First-principles data

compound & symmetry & theory & remark & formation energy from the elements [eV atom⁻¹] & measured \\
\hline
tin sulfide SnS$_2$ & I$\bar{4}$2d & DFT-LDA & - & -0.38 & SnS2 (P-3m1): formation enthalpy = -153.6 kJ/mol, or -0.5307 eV/atom (298 K) \\
Ge3C & P-4m2 & r2SCAN+D3(BJ) & doubtful: it includes the strain energy of another functional's geometry & 0.52 & - \\
AsTe & Fm$\bar{3}$m & MACE-MPA-0 (machine-learned potential) & - & 0.07 & - \\
Ge3N4 & I-43d & GGA-PBE & - & 0.12 & Ge3N4 (phase not stated): formation enthalpy = -67 kJ/mol (298 K) \\
MgCdZrGeO$_6$ & R3 & GGA-PBE & doubtful: it includes the strain energy of another functional's geometry & -2.23 & - \\
scandium gallium nitride Sc$_5$GaN$_6$ & C2/m & r²SCAN & doubtful: it includes the strain energy of another functional's geometry & -1.84 & - \\
copper indium aluminum oxide Cu$_2$InAlO$_4$ & P$\bar{3}$m1 & GGA-PBEsol & - & -1.52 & - \\
molybdenum antimonide MoSb & P$\bar{6}$m2 & GGA-PBE & - & 0.25 & - \\
MoWTe4 & C2/m & rev-vdW-DF2 & - & -0.16 & - \\
HfCo3P2 & P6/mmm & GGA-PBE & - & -0.69 & - \\
cubic perovskite KMgF$_3$ & - & WC & - & -3.29 & - \\
hafnium titanium oxide HfTiO$_4$ & I4$_1$/a & r²SCAN & - & -3.55 & HfTiO4 (orthorhombic alpha-PbO2 type, disordered, Pbcn): formation enthalpy = -2034 kJ/mol (powder, 298 K, oxide-melt solution calorimetry with tabulated oxide enthalpies) \\